At the mBEEF level, the (0 1 0) surface of CaY2Te3 (Immm) (12.2 Å film) shows a work function of 2.90 eV.

According to r2SCAN+D3(BJ), sodium hexafluorobismuthate (R-3) has a calculated widest gap near the Fermi level of 5.394 eV and a calculated gap between filled and empty levels of 3.893 eV.

At the r2SCAN level, Mg3PdIn (C2/m) shows a shortest distance between two atoms of 2.659 Å.

At the BEEF-vdW level, Co2NiCu5 (Pmm2) shows a density of states within about 0.4 eV of the Fermi level of 0.752 states/eV per atom, a spin polarisation near the Fermi level of -42.55 % and a largest spin moment on one atom of 1.604 μB.

According to LDA, In2GaS4 (P2_1/m) (remark: doubtful: it includes the strain energy of another functional's geometry) has a formation energy of -0.68 eV per atom.

According to MS0, Nb replacing Co (6-fold site) in Hf4Co7Ge6 (Im-3m) (1 in 14) (remark: doubtful: it includes the strain energy of another functional's geometry) has a substitution energy of 0.58 eV.

According to TASK, Ti substituting for Ge in GeSb2Te4 (R3m) (1 in 7) has a net spin moment of the cell of 2 μB and a largest spin moment on one atom of 1.305 μB.

According to SevenNet-0 (machine-learned potential), Cd2HgZn2S5 (Cm) (remark: without LO-TO splitting) has a highest zone-center phonon frequency of 284 cm⁻¹.

According to PBEsol, the (0 0 1) surface of Sc3Hf4Zr4 (Immm) (17.4 Å film) has a work function of 3.42 eV.

At the r2SCAN level, the (110) surface of Sc2ZrPd3 (P4/mmm) (4.6 Å film) shows a surface energy of 1.29 J/m².

According to HSE12s, the (0 1 0) surface of Sc6GeS5 (C2/m) (5.5 Å film) has a calculated band gap of 0.00 eV.

According to PBEsol, Cu replacing Ni (next to 1 La, 4 Ni, 3 Sn and 3 Y) in LaYNi4Sn2 (P-6m2) (1 in 16) has a lattice constant a of 4.350 Å, a lattice constant c of 8.862 Å, a mean distance from the doped site to its 11 nearest neighbours of 2.837 Å and a change in volume per atom of 0.291 %.

At the MACE-MPA-0 (machine-learned potential) level, the (1 1 0) surface of Ir2ZnGa (P4/mmm) (10.6 Å film) shows a surface energy of 1.75 J/m².

According to PBEsol, a neutral Zn monovacancy (5-fold site) in La3ScZn4 (P4/mmm) (32-atom cell, from the pure elements) has a formation energy of 1.23 eV.

According to r2SCAN, Rh4ScSn7 (Immm) (close pair) has a density of states within about 0.4 eV of the Fermi level of 0.390 states/eV per atom and an interaction energy of the pair (negative for attraction) of 0.084 eV.

At the r2SCAN+SOC level, the (100) surface of Pd5Cu2Sb (I4/mmm) (6.1 Å film) shows a density of states within about 0.2 eV of the Fermi level of 0.488 states/eV per atom.

At the r2SCAN level, the (10-10) surface of In3PAs2 (P-3m1) (3.4 Å film) shows a mean distance to the nearest neighbour of 2.564 Å, a distance between the film's outermost nuclei of 3.062 Å and a shortest distance between two atoms of 2.523 Å.

According to PET-OMAD-S (machine-learned potential), Au3Ag2In (P2/m) (remark: doubtful) has a lowest optical phonon at the zone centre (negative if imaginary) of 46.57 cm⁻¹.

At the HSE06 level, a (10-10) slab of V6Au (about 10 Å thick ({541} on the underlying cubic axes)) shows a density of states within about 0.2 eV of the Fermi level of 0.699 states/eV per atom.

At the HSE06 level, sodium triniobate (Pmmn) shows a lattice constant a of 3.771 Å, a lattice constant b of 8.795 Å and a lattice constant c of 10.32 Å. When it is measured, a = 3.784, b = 8.771, c = 10.16 Å (diffraction, on the paper's own axes).

According to PBEsol, Ca2Ni4Al3Ga (C222) has a density of states within about 0.4 eV of the Fermi level of 0.570 states/eV per atom and an energy of mixing from CaNi2Ga2 and CaNi2Al2 in the I4/mmm structure of 0.028 meV/atom.

According to r2SCAN, the (11-20) surface of CoNi3 (P-6m2) (3.7 Å film) has a density of states within about 0.2 eV of the Fermi level of 0.952 states/eV per atom, a spin polarisation near the Fermi level of -70.92 % and a largest spin moment on one atom of 2.128 μB.

At the SOGGA level, the (100) surface of MgLaPd2Zn (I-4m2) (8.0 Å film) shows a work function of 3.61 eV.

According to HSE06, the (110) surface of Pd3NiCu2 (P4/mmm) (4.1 Å film) has a calculated band gap of 0.00 eV.